GGA-PBE predicts that L12 PtCu3 (compare: elements) has a PBE-optimized volume of 12.95 Å3/atom and a formation energy (DFT-PBE) of -0.136 eV per atom. Experiment gives PtCu3 (Pm-3m) a formation enthalpy of -0.1119 eV/atom (powder, direct synthesis calorimetry).
GGA-PBE gives RhTe (P63/mmc) (compare: structure) a PBE-optimized volume of 20.35 Å3/atom and a formation energy (DFT-PBE) of -0.295 eV per atom. In the lab, it shows a volume of 19.51 Å³/atom (diffraction).